Task: estimate the GGA-PBEsol result for YMoW3Cu3O12 in R-3.
Answer: net magnetic moment 0.03 μB/atom

Task: estimate the MS-PBEl result for Na_Ga in B2 CoGa in Pm-3m (1 in 16) (remark: doubtful: it includes the strain energy of another functional's geometry).
Answer: substitution energy 2.34 eV

Q: What does HSE give for InAl₃N₄ (indium aluminum nitride) in Amm2?
A: The calculated widest gap near the Fermi level is 3.172 eV and the calculated gap between filled and empty levels is 3.172 eV.

Q: What does r²SCAN give for a (001)-oriented film of MgRuO₄ (magnesium ruthenium oxide) (about 10 Å thick (on the ordered crystal's own axes), with Se for the outermost O) (remark: doubtful: the cells may be in different spin or electronic states, so their differences needn't come from the stated change)?
A: The density of states within about 0.2 eV of the Fermi level is 0.264 states/eV per atom.

Q: What does HSE06+D3 give for HfPtS₃Se in Pm?
A: The mean electron effective mass is 0.44 m_e.

Task: estimate the PET-MAD-S 1.6 (machine-learned potential) result for Nb3Ru4Cu in I4/mmm.
Answer: lowest optical phonon at the zone centre (negative if imaginary) 112.0 cm⁻¹

Q: What does r²SCAN give for Ir substituting for Co (site 1 of 3) in RuCo5Al6 in C2/m (1 in 15)?
A: The substitution energy is -0.99 eV.

Task: estimate the r²SCAN result for a (10-10) slab of NbWMn₄ intermetallic in P-3m1 (12.2 Å film) (remark: doubtful: the cells may be in different spin or electronic states, so their differences needn't come from the stated change).
Answer: work function 4.32 eV

Q: What does r²SCAN give for Sc substituting for Ca in a sheet of CaS2O6 (1 in 4)?
A: The ionization energy is 2.97 eV.

Task: estimate the SevenNet-0 (machine-learned potential) result for Na2TiF6 in P-31m.
Answer: volume 13.5 Å³/atom
When Na2TiF6 (P-3m1) is measured, the volume is 13.93 Å³/atom (diffraction).

Task: estimate the MACE-MPA-0 (machine-learned potential) result for neutral V_W (next to 1 S and 5 Se) in Ta₂W₂S₃Se₅ in Pm (24-atom cell, from the pure elements) (remark: doubtful: it includes the strain energy of another functional's geometry).
Answer: formation energy 3.39 eV

Task: estimate the r²SCAN result for Sc₃PdSn₂ intermetallic in P4/mmm.
Answer: lattice constant a 3.299 Å, lattice constant c 11.63 Å, density 6.280 g/cm³, mean distance to the nearest neighbour 2.990 Å and mean distance from Sn to its 14 nearest neighbours 3.297 Å

Task: estimate the r²SCAN result for a (11-20)-oriented film of BaAuSn intermetallic (about 12 Å thick, with Pb for the outermost Sn).
Answer: density of states within about 0.2 eV of the Fermi level 0.533 states/eV per atom

Task: estimate the r²SCAN+rVV10 result for a (010) slab of CoNi₂Te₂ (cobalt nickel telluride) in Ibam (5.2 Å film).
Answer: density of states within about 0.2 eV of the Fermi level 1.117 states/eV per atom

Task: estimate the r²SCAN result for ZrTi₂Pt₉ intermetallic in P4/mmm.
Answer: lattice constant a 3.959 Å and lattice constant c 11.85 Å

Q: What does HSE give for half-Heusler GdPdBi (remark: doubtful: the gap is so narrow that the bands may be crossed or inverted)?
A: The calculated band gap is 0.10 eV.
In experiments on it, the band gap is 0.08 eV (polycrystal, Arrhenius slope of high-temperature resistivity).